First-principles data

| Formula | Symmetry | measured | Theory | Remark | Mean atomic volume [Å³ per atom] |
|---|---|---|---|---|---|
| ScNi | Pm-3m | volume = 15.94 Å³/atom (diffraction) | MACE-MPA-0 (machine-learned potential) | - | 16 |
| RbBS2 | R-3c | volume = 26.48 Å³/atom (diffraction) | PET-OMAD-S (machine-learned potential) | - | 27 |
| TiPd7 | I4/mmm | - | N12 | - | 15 |
| Y3As2Bi | P-3m1 | - | SevenNet-0 (machine-learned potential) | - | 27 |
| Cs3K2RbS6 | Imm2 | - | PBEsol+D3(BJ) | - | 35 |
| Co2SiGe3 | Pn-3m | - | PET-OMat-S (machine-learned potential) | - | 15 |
| Sc4InAl | Amm2 | - | HSE | - | 22 |
| Pt2TeSCl4 | P1 | - | r2SCAN+rVV10 | - | 24 |
| CrAu8Ag2 | P-1 | - | GGA-PBEsol | not the ground state | 17 |
| Ti8InPbSn2 | Imm2 | - | GGA-PBEsol | - | 18 |
| Ti2GeN | R-3m | - | r²SCAN | - | 13 |
| Cs2Li3At5 | C2/m | - | PET-MAD-S 1.6 (machine-learned potential) | doubtful: it relaxed to a cell whose proportions differ from the given one's by over 8% | 44 |